formula	space group	system	theory	remark	result	measured
CaRuFeP2	I-4m2	Te_P, sublattice concentration 1/10	r2SCAN+rVV10	-	substitution energy 2.15 eV	-
Zn5STe4	Imm2	-	PBEsol	-	volume 26.0 Å³/atom	-
ZrAuAl2	P4/mmm	Li substituting for Au, 1 in 8	PBEsol	-	density of states within about 0.4 eV of the Fermi level 0.409 states/eV per atom	-
La4Si2Sb	I-42d	Ga_Si, sublattice concentration 1/8	HSE06	-	density of states within about 0.4 eV of the Fermi level 0.575 states/eV per atom	-
montroydite (HgO)	Pnma	Bi substituting for Hg, 1 in 16	HSE06+D3(BJ)	-	theoretical widest gap near the Fermi level 1.153 eV; theoretical gap between filled and empty levels 0.000 eV	undoped HgO (Pnma): band gap 2.2 eV (at an unstated temperature)
NbMoS2Se2	P-1	Mo_Se^× (next to 2 Mo and 1 Nb), pure-element reservoirs, 24-atom supercell	rVV10	doubtful: it relaxed to a cell whose proportions differ from the given one's by over 8%	defect formation energy 3.58 eV	-
La2PdCu3As4	C222	Li substituting for Cu (4-fold site), 1 in 9	r2SCAN	-	substitution energy -1.19 eV	-
SrAg2GeS4	I222	-	LDA	-	theoretical band gap 0.22 eV	SrAg2GeS4 (tetragonal Ag2BaGeS4 type, I-42m): band gap 1.73 eV (powder, diffuse reflectance)
TaWC2 (11-20)	P-6m2	t_film = 7.4 Å	r2SCAN+SOC	-	work function 4.46 eV	-
K3NbSeTe3	R3m	-	evGW@r2SCAN	-	theoretical widest gap near the Fermi level 2.795 eV; theoretical gap between filled and empty levels 2.795 eV	-
CaPdGa2Si	C2	-	vdW-DF-C09	-	density of states within about 0.4 eV of the Fermi level 0.309 states/eV per atom	-
SrMgSn (100)	Pnma	t_film = 16.2 Å	HSE06	-	theoretical band gap 0.17 eV	-
Na2HOBr (010)	P21/m	t_film = 5.6 Å	HSE06	-	electron affinity 1.73 eV	-
La3InGe	Fmmm	-	LDA	-	theoretical band gap 0.00 eV	-
Pt2STe3	-	nanosheet	HSE06	-	ionization energy 5.04 eV	-
Au6AgSn	P-6m2	Va_Au^× (site 2 of 2), simulation box of 24 atoms	r2SCAN	-	mean outward shift of the defect site's first shell of neighbours -0.055 Å; largest shift of a host atom 0.199 Å	-
ZrNi2Si2	I4/mmm	Pd_Zr, sublattice concentration 1/5	HSE06	-	substitution energy 3.00 eV	-
Sc3Pt2Au	P4/mmm	neutral Au-on-Sc antisite (8-fold site), 24-atom cell	r2SCAN	-	mean outward shift of the defect site's first shell of neighbours 0.109 Å; largest shift of a host atom 0.223 Å	-
FeGa5	I4/mcm	-	BEEF-vdW	-	density of states within about 0.4 eV of the Fermi level 0.557 states/eV per atom; spin polarisation near the Fermi level -36.45 %; largest spin moment on one atom 1.171 μB	-
In2GaAl3Sb6	Pm	Va_Sb^× (site 5 of 6), pure-element reservoirs, 24-atom supercell	AM05	doubtful: it includes the strain energy of another functional's geometry	defect formation energy 2.61 eV	-
MnSe	Pmm2	Ga substituting for Mn (7-fold site), 1 in 12	r2SCAN	-	net spin moment of the cell 4 μB; largest spin moment on one atom 4.405 μB	-
Sc6Ag5Cu	Immm	Va_Ag^× (next to 6 Ag and 8 Sc), pure-element reservoirs, 24-atom supercell	r2SCAN	-	defect formation energy 1.44 eV	-
Mg2Pt5AsP	P4mm	-	PBEsol	doubtful: the cell and its end members may not have kept one structure	energy of mixing from Mg2Pt5P2 and Mg2Pt5As2 in the P4/mmm structure 3.154 meV/atom	-
ScPtNiSn	F-43m	-	PBEsol	-	energy of formation -0.75 eV/atom	-
Hf2TiN2	C2/m	-	BEEF-vdW	-	density of states within about 0.4 eV of the Fermi level 0.464 states/eV per atom	-
Pb2CdSeTe2 (110)	C2/m	t_film = 8.3 Å	HSE06	-	theoretical smallest direct gap 1.991 eV	-
Ni3CuAl2	P4/mmm	-	HSE06	doubtful: the average over energy may be far from the value at the Fermi level itself, and can even change the other way	density of states within about 0.4 eV of the Fermi level 0.307 states/eV per atom	-
gray elemental selenium	-	Al_Se, x_Al = 3.7%	r2SCAN+D3(BJ)	-	theoretical widest gap near the Fermi level 0.279 eV; theoretical gap between filled and empty levels 0.000 eV	undoped Se (P3121): band gap 1.8 eV (0 K)
Zr2Ru3PdSi3	Amm2	Va_Zr^×, simulation box of 36 atoms	HSE12s	-	density of states within about 0.4 eV of the Fermi level 0.417 states/eV per atom	-
In4Ga3PAs6	P1	As_Ga^× (site 2 of 3), pure-element reservoirs, 28-atom supercell	r2SCAN+D4	doubtful: it includes the strain energy of another functional's geometry	defect formation energy 2.27 eV	-
Ti3Ta2Ge3	P63/mcm	-	rev-vdW-DF2	-	density of states within about 0.4 eV of the Fermi level 0.737 states/eV per atom	-
GaAlCl4 (gallium(I) tetrachloroaluminate)	P21/c	-	rVV10	-	energy of formation -1.53 eV/atom	-